DFT results

Calculations on hafnium pentatelluride (HfTe5) in Cmcm, No. 63 with rev-vdW-DF2 yield an atomic volume of 33.3 A^3/atom. Experiment gives HfTe5 (Cmcm) a volume of 32.95 Å³/atom (diffraction).
With r2SCAN, we obtain for Y4Cd3In in R-3m, No. 166 an atomic volume of 26.2 A^3/atom.